Computed values

Crystal, Space group, Method, Volume [Å³/atom], measured
FeCa2O4, Cmce, DFT (r2SCAN), 12, -
InAg2As, Pmm2, r2SCAN+rVV10, 23, -
WNbGaO6, P4/nmm, DFT (r2SCAN), 14, -
Sc3MgGeN5, Cmc2_1, DFT (r2SCAN), 11, -
Ga2ZrO5, P2/c, DFT (r2SCAN), 10, -
ZnMo2W3Hf2, P4/mmm, DFT (r2SCAN), 17, -
aluminium orthophosphate, P2_1/c, DFT (r2SCAN), 14, "AlPO4 (P3221): volume = 12.88 Å³/atom (298 K, diffraction)"
Pt2PdGa, I4/mmm, DFT-PBEsol, 15, -
Hg5W18O54, Cm, hybrid DFT (HSE06), 14, -
ThOTe, P4/nmm, r2SCAN+rVV10, 22, volume = 21.47 Å³/atom (diffraction)
Au3YO6, Pmmn, DFT (r2SCAN), 14, -
BaTi3Ga5, P4/mmm, DFT (r2SCAN), 20, -
InZn2AgS4, P3m1, r2SCAN+rVV10, 20, -
plumbous oxide, Ibam, r2SCAN+rVV10, 19, PbO (P4/nmm): volume = 19.64 Å³/atom (diffraction)
ZrNi2S4, P2/m, r2SCAN+rVV10, 17, -
diberyllium carbide, P6_3mc, r2SCANh, 7, Be2C (Fm-3m): volume = 6.77 Å³/atom (diffraction)